Compound	Symmetry	System	measured	Functional	Remark	Result
LaSbP2	Cm	(010) surface, 4.0 Å film	-	HSE06	-	ionization potential (IP) 5.65 eV
InGa4P2Sb3	R3m	(11-20) surface, 6.3 Å film	-	MACE-MPA-0 (machine-learned potential)	-	E$_{surf}$ 0.44 J/m^2
CoCu2Al	R3m	-	-	PBEsol	-	atomic volume 11.8 Å3/atom
cubic Co2 Mn1	Fd$\bar{3}$m, no. 227	Fe substitutional on Mn, on 1 of 8 sublattice sites	-	PET-OMat-S (machine-learned potential)	-	substitutional energy 0.19 eV
monoclinic Cs1 Rh1 S2	C2/m, no. 12	-	-	r2SCAN	-	hole effective mass (harmonic mean over directions) 1.049 mₑ
W2B	I4/mcm	P substituting for B, 1 in 8	-	PET-MAD-S 1.6 (machine-learned potential)	-	substitutional energy 0.78 eV
Au1 Ca1 Ga2 Pd1	-	film, in (100) orientation,, with a thickness of about 8 Å, orientation given in the ordered crystal's own axes	-	HSEsol	doubtful	average DOS within approximately ±0.2 eV of the Fermi level 0.507 states/eV per atom
monoclinic Pb2 S1 Se1	Cm, no. 8	neutral S vacancy (site 2 of 3), 36-atom simulation cell	-	LDA	-	theoretical electronic gap between occupied and empty levels 0.130 eV
tetragonal Ag1 Cu1 Sb1	P4/nmm, no. 129	(001) face, 12.6 Å thick film	-	vdW-DF3-opt2	-	work function Φ 4.75 eV
Y3Pt2Ni	P21/m	Sr substituting for Y (next to 1 Ni and 6 Pt), 1 in 12	-	r2SCAN+SOC	doubtful: it includes the strain energy of another functional's geometry	substitutional energy 1.34 eV
PtNi2Cu3	P3m1	-	-	r2SCAN	doubtful	compression modulus 188 GPa
Ga2Se2Te	I41md	Ge substituting for Se, 1 in 16	-	HSE06	-	theoretical largest gap near E$_F$ 2.460 eV; theoretical electronic gap between occupied and empty levels 2.460 eV
MgScRhPd	F-43m	(110) surface, 11.2 Å film	-	optB86b-vdW	-	average DOS within approximately ±0.2 eV of the Fermi level 0.518 states/eV per atom
monoclinic Al1 Co1 Si1	P2$_1$/m, no. 11	neutral Si vacancy, 36 atoms per supercell, pure elements as reference	-	PET-OMat-S (machine-learned potential)	-	defect formation energy 2.40 eV
rhombohedral Ba1 Cu2 Rh1	R3m, no. 160	(11$\bar{2}$0) face, 6.4 Å thick film	-	HSEsol+SOC	doubtful: it includes the strain energy of another functional's geometry	E$_{surf}$ 0.99 J/m^2
Mo1 P1	-	film, in (110) orientation,, ~8 Å thick, outermost P replaced by As	-	PBEsol	-	work function Φ 4.46 eV
tetragonal Al2 In1 Ni3	P4/mmm, no. 123	(110) face, 8.3 Å thick film	-	HSE06	-	average DOS within approximately ±0.2 eV of the Fermi level 0.328 states/eV per atom
LaYGa2	P4/mmm	Hg substituting for Ga, 1 in 16	-	r2SCAN	-	average DOS within approximately ±0.4 eV of the Fermi level 0.542 states/eV per atom
RhPt2Cu8	C2/m	(100) surface, 12.7 Å film	-	r2SCAN	-	work function Φ 5.08 eV
orthorhombic Mn1 Pt6 Zn5	Cmmm, no. 65	(010) face, 18.1 Å thick film	-	HSE06	not the ground state	net spin moment 0.39 μB per atom
hexagonal Al1 Ti2	P6$_3$/mmc, no. 194	-	-	r2SCAN	-	average DOS within approximately ±0.2 eV of the Fermi level 1.031 states/eV per atom
PtZn3	Pm-3m	Co substituting for Pt, 1 in 8	-	PBEsol+DMFT	-	maximum long-time d-shell magnetic moment in the paramagnetic phase 0.252 μB; maximum instantaneous local moment of a d shell 1.317 μB
orthorhombic Co4 Hf3 Si6 Zr3	Amm2, no. 38	Fe substitutional on Co (site 2 of 2), on 1 of 12 sublattice sites	-	SevenNet-0 (machine-learned potential)	-	substitutional energy 0.19 eV
D019 Fe$_3$Ga	-	-	Fe3Ga (Fm-3m): ordered moment 2.5 μB (for Fe)	PBEsol	-	average DOS within approximately ±0.4 eV of the Fermi level 0.828 states/eV per atom; spin polarization P close to the Fermi level -1.32 %; largest local magnetic moment (spin contribution) 2.166 μB
gamma-TiAl	P4/mmm	-	TiAl (tetragonal P4/mmm): a = 2.831, c = 4.067 Å (phase in multiphase Ta-doped Ti-Al alloy, XRD Rietveld refinement)	r2SCAN	-	unit cell dimension a 2.815 Å; lattice parameter c 4.053 Å
cubic Pt1 Zn7	Fm$\bar{3}$m, no. 225	Au substitutional on Pt, on 1 of 4 sublattice sites	-	PET-OMat-S (machine-learned potential)	-	substitutional energy 0.96 eV
KMnSbCl6	P312	neutral Cu interstitial, 27-atom cell, from the pure elements	-	PBEsol	-	defect formation energy 1.45 eV
orthorhombic Al3 Au2 Hf1 Pt1 Zr2	Amm2, no. 38	In substitutional on Au, on 1 of 8 sublattice sites	-	r2SCAN+rVV10	-	substitutional energy 1.17 eV
orthorhombic I2 Nb5 Se24 Ta1	Cccm, no. 66	-	-	PBEsol	-	ρ$_{calc}$ 5.516 g/cc; average nearest-neighbour interatomic distance 2.481 Å; unit cell dimension a 13.29 Å; lattice parameter b 13.30 Å; lattice parameter c 19.04 Å; avg. distance from Nb to its 8 NNs 2.651 Å
Ca1 Sn1 Sr1	-	film, in (110) orientation,, ~11 Å thick	-	PBEsol	-	theoretical bandgap energy 0.45 eV
rhombohedral Al1 Ba2 Mg3	R$\bar{3}$m, no. 166	neutral Mg-on-Ba antisite, 24-atom simulation cell	-	PBEsol	-	average DOS within approximately ±0.4 eV of the Fermi level 0.751 states/eV per atom
Sc2NbSi2	P4/mbm	Hf substituting for Sc, 1 in 12	-	PBEsol	-	average DOS within approximately ±0.4 eV of the Fermi level 0.759 states/eV per atom